Within SevenNet-0+D3(BJ) (machine-learned potential), zinc-blende CdSe in F-43m is found to have an atomic volume of 29 Å^3/atom. Experimentally, CdSe (P63mc) has a volume of 28.05 Å³/atom (diffraction).

ordered Sn$_{0.5}$Ge$_{0.5}$Se$_{2}$ in P2/m was studied in PBE+D3(BJ), where its DOS within ~0.4 eV of E$_{F}$ equals 0.227 states/eV per atom.

Within PBEsol, a Cs$_{3}$BrI$_{2}$(100) slab in Cmmm (6.3 Å film) is found to have a mean nearest-neighbour distance of 3.712 Å, a vertical distance between the film's topmost and bottommost nuclei of 3.404 Å and a shortest interatomic contact of 3.619 Å.

tetragonal LaVO4 in I41/amd was studied in PBE, where its a equals 7.530 Å, its length of lattice vector c equals 6.562 Å, its crystal density equals 4.531 g/cm^3, its mean nearest-neighbour distance equals 1.853 Å and its shortest interatomic contact equals 1.725 Å. As measured, LaVO4 (I41/amd) has a = 7.458, c = 6.542 Å (X-ray diffraction).